Within DFT (LDA), monoclinic Cs4HFBr2 (space group No. 10) is found to have a V/N of 34 A^3/atom.

Within DFT-PBEsol, tetragonal HfZr$_{3}$V$_{4}$N$_{4}$ (space group I4mm) is found to have a V/N of 12 A^3/atom.

cubic perovskite RbMgCl$_{3}$ was studied in PET-OMAD-S (machine-learned potential), where its V/N equals 25 A^3/atom. As measured, RbMgCl3 (P63/mmc) has a volume of 25.54 Å³/atom (diffraction).

Within PET-OMat-S (machine-learned potential), Zr8In (space group I4/mmm) is found to have a V/N of 23 A^3/atom.

Within DFT-PBEsol, tetragonal Bi$_{3}$O$_{4}$I (space group P4/mmm) is found to have a V/N of 19 A^3/atom.

Within rev-vdW-DF2, cinnabar (HgS) (space group P3221) (+1.5% uniaxial strain along [0001]) is found to have a V/N of 24 A^3/atom. Measurements on unstrained HgS (P3221) find a volume of 23.55 Å³/atom (diffraction).

Within HISS+SOC, InAl2GaAs2Sb2 (space group Pm) is found to have a V/N of 27 A^3/atom.

Within PET-OMat-S (machine-learned potential), tetragonal MgHgSe$_{2}$ (space group I-42d) (+2% axial strain in the [001] direction) is found to have a V/N of 29 A^3/atom.

Within SevenNet-0 (machine-learned potential), tetragonal In$_{4}$NAs$_{2}$Sb (space group I-42m) (under 0.5 GPa) is found to have a V/N of 27 A^3/atom.

wurtzite BeO (space group P63mc) (+0.75% biaxial strain in the (11-20) plane) was studied in DFT (LDA), where its V/N equals 7 A^3/atom. In experiments on unstrained BeO (P63mc), the volume is 6.90 Å³/atom (diffraction).

Within DFT (LDA), rhombohedral KNa$_{2}$Au$_{3}$SbAs (space group R3m) is found to have a V/N of 23 A^3/atom.

Within DFT (r2SCAN), orthorhombic KNa$_{2}$As (space group Pmmn) is found to have a V/N of 30 A^3/atom.

Within HSE12, YSc2InN (space group P4/mmm) (-0.75% uniaxial strain along [110]) is found to have a V/N of 19 A^3/atom.

Within HISS, orthorhombic LaCeIr$_{2}$Ga$_{6}$ (space group Amm2) (+2% (001) biaxial strain) is found to have a V/N of 20 A^3/atom.

tetragonal ZrCuIn$_{5}$ (space group P4/mmm) was studied in DFT-PBEsol, where its V/N equals 21 A^3/atom.

Within DFT-PBEsol, tetragonal Pb$_{4}$ZnTeSe$_{4}$ (space group I4/m) is found to have a V/N of 27 A^3/atom.